Calculated properties

## CoYH3 (Cmcm, #63)
r2SCAN results
volume per atom: 9 Å³ per atom

## TiKAs (P4/nmm, #129), double counting: fixed, kelvin: 600
PBEsol+DMFT at 600 K with a fixed double counting, paramagnetic results
energy gap from paramagnetic DMFT: 0.0 eV
m*/m_band (DMFT): 1.3
γ per formula unit (DMFT): 7.1 mJ/(mol K²)
largest long-lived local moment along one axis in paramagnetic DMFT: 0.3 μ_B
maximum DMFT instantaneous local moment √⟨m_z²⟩: 1.64 μ_B

## YHfO2N (Cm)
HSE06 results
computed bandgap: 3.7 eV

## SrLaNiRuO4 (I-4m2)
r2SCAN+U results
maximum local moment m_max: 1.13 μ_B
spontaneous magnetization: 0.32 T
unsigned degree of spin polarisation at EF: 90 %
magnetic energy difference ΔE = E_other − EFM (lowest-energy other order): 8 meV per magnetic atom

## BaFeS2O8 (R-3, #148)
r2SCAN+U results
formation energy per atom: -2.1 eV/atom

## Al2VO8As (C2, #5)
r2SCAN+U results
net magnetization: 0.0 μB/atom

## Au5Na3Si2 (P-3m1, #164)
r2SCAN results
crystallographic density Dx: 8.12 g cm⁻³
decomposition energy (negative if stable): 94 meV per atom
cohesive energy Ec: 3.20 eV/atom
DOS at EF: 0.23 per eV per atom

## ReCaO3 (R-3c, #167)
BEEF-vdW results
formation energy per atom: -2.1 eV/atom

## EuMg2 (P6/mmm)
PBE results
formation energy per atom: -0.1 eV/atom

## Ni2CaNaF7 (Imma, #74)
a study of an altermagnet's splitting in HSE06 (with r2SCAN+U's k-mesh correction) results
remark: from a coarse k-mesh
HSE06 mean altermagnetic band splitting: 0.035 eV

## LuAu2 (I4/mmm)
r2SCAN results
shear elastic modulus: 48 GPa
E: 126 GPa

## BePdLi (P4mm, #99)
r2SCAN results
formation energy per atom: -0.3 eV/atom

## MgH5B (I212121, #24)
HSE06 results
computed direct band gap: 5.75 eV

## FeCsGeO4 (I-4, #82), transition: Néel
r2SCAN fit to orders, mean field results
mean-field T_N from exchange constants fitted to magnetic orderings: 72 K

## BiSBr (Pnma, #62)
G₀W₀@r2SCAN (with r2SCAN's spin-orbit coupling added) results
computed G0W0+SOC direct band gap: 2.35 eV
computed direct QP gap minus fundamental QP gap (G_0W_0, SOC included): 0.03 eV

## beta-MoCl3
r2SCAN+rVV10 results
maximum local moment m_max: 1.62 μ_B
spontaneous magnetization: 0.00 T

## FeNa2O4 (Fd-3m, #227)
r2SCAN+U results
computed direct band gap: 1.58 eV

## ZrPdF6 (R-3, #148)
r2SCAN results
crystallographic density Dx: 4.18 g cm⁻³
decomposition energy (negative if stable): 39 meV per atom
cohesive energy Ec: 4.90 eV/atom

## SnPtGd (F-43m, #216)
r2SCAN results
net magnetization: 2.6 μB/atom

## α-HfNBr
r2SCAN+D4 results
net magnetization: 0.0 μB/atom

## PdTh (Pnma, #62)
r2SCAN results
crystallographic density Dx: 11.51 g cm⁻³
decomposition energy (negative if stable): -34 meV per atom
cohesive energy Ec: 5.79 eV/atom
DOS at EF: 0.84 per eV per atom

## BaAlGeH (P3m1)
PBE results
volume per atom: 22 Å³ per atom
experiment: volume = 21.32 Å³/atom (300 K, diffraction)

## SnMnCu2Se4 (I-4, #82)
r2SCAN+rVV10 results
formation energy per atom: -0.5 eV/atom

## NiKO2 (C2/m, #12)
r2SCAN+U+rVV10 results
computed bandgap: 0.9 eV